DFT results

We ran LAK on Pb2ZrTiO6 in Imm2 and found that its hole mass (harmonic mean over directions) is 0.584 m_e.

We ran SCAN on wurtzite magnesium oxide (1.5 GPa) and found that its mean electron mass is 0.37 m_e.

When Nd2Tl3Zn3 in Pmmm is calculated with DFT (PBE), the net moment is 0.9 μB/atom.

When NbW3S7Se in P3m1 is calculated with PBE+D3(BJ), the energy of formation is -1.0 eV/atom.

We ran DFT (PBEsol) on Al3O6Sc in R3 (lattice fixed to that of ScGa3O6) and found that its mean distance to the nearest neighbour is 1.972 Å and its mean distance from the Al site to its 6 nearest neighbours is 1.990 Å.

We ran r2SCAN meta-GGA on S8Ti3Zr in C222 ((001) biaxial strain, ε = -1%) and found that its lattice constant a is 6.850 Å, its lattice constant b is 10.45 Å, its lattice constant c is 6.978 Å, its density is 3.268 g/cm³, its mean distance to the nearest neighbour is 2.411 Å and its shortest distance from Zr to its first shell of neighbours is 2.512 Å.

We ran DFT-LDA on AgMo2Pt in Pmm2 (-1.2% axial strain in the [010] direction) and found that its volume is 15 Å³/atom.

When STe2V2 in P-6m2 (AFM, alternating (11-20) planes) is calculated with TPSS, the net moment is 0.0 μB/atom.

We ran DFT (PBE) on CdPb4S5 in P-6m2 and found that its calculated smallest direct gap is 1.222 eV.

When scandium tantalate in P-4m2 is calculated with DFT (PBE) (remark: doubtful: it includes the strain energy of another functional's geometry), the energy of formation is -3.1 eV/atom.

When AlGa3N4 in P3m1 is calculated with PET-MAD-S 1.6 (machine-learned potential), the energy of formation is -0.9 eV/atom.

When Ga3Li in Pm-3m is calculated with DFT-LDA (remark: doubtful), the mean Fermi velocity is 13.01 10⁵ m/s.

When PtSi4TiZr2 in Pm ((001) biaxial strain, ε = -2%) is calculated with r2SCAN meta-GGA, the density of states within about 0.2 eV of the Fermi level is 0.432 states/eV per atom, the energy relative to the unstrained cell is 10.20 meV/atom and the mean in-plane stress, positive in tension is -4.668 GPa.

When Hg4Se3S in P-43m is calculated with r2SCAN meta-GGA (remark: doubtful), the volume is 29 Å³/atom.

We ran PET-OMat-S (machine-learned potential) on B27-titanium monoboride (+1% (001) biaxial strain, out-of-plane dimension fixed) and found that its energy relative to the unstrained cell is 3.274 meV/atom and its mean in-plane stress, positive in tension is 4.815 GPa.

We ran revTPSS on ZrTi3O8 in Immm and found that its mean electron mass is 1.02 m_e.

We ran PET-OMat-S (machine-learned potential) on AlAsGaSb in Cm and found that its energy of formation is -0.2 eV/atom.

When C2ILa3 in P-3m1 is calculated with DFT (PBEsol), the energy of formation is -0.5 eV/atom.

When cesium manganese iodide in P63/mmc is calculated with DFT (PBEsol), the largest spin moment on one atom is 4.331 μB. Measurements on it find an ordered moment of 3.7 μB (powder, for Mn, neutron diffraction).

We ran PET-OMat-S (machine-learned potential) on LaPdSb2 in P4/nmm and found that its bulk modulus is 62 GPa.

When CdO7PbSi2 in C2 is calculated with MACE-MPA-0 (machine-learned potential), the bulk modulus is 118 GPa.

When PbGa2H2 in P-3m1 is calculated with PET-OMat-S (machine-learned potential) (remark: without LO-TO splitting), the top optical phonon is 1279 cm-1.

We ran PET-OMat-S+D3(BJ) (machine-learned potential) on wurtzite-derived magnesium germanium nitride ((001) biaxial strain, ε = -1%) and found that its energy relative to the unstrained cell is 2.503 meV/atom and its mean in-plane stress, positive in tension is -3.473 GPa.

We ran EAM (force field) on Cu4Pt in R-3m and found that its elastic constant C44 is 37.25 GPa, its Poisson's ratio (Hill average) is 0.365, its longitudinal speed of sound in a polycrystal is 3.970 km/s, its transverse speed of sound in a polycrystal is 1.830 km/s and its elastic Debye temperature is 266.3 K.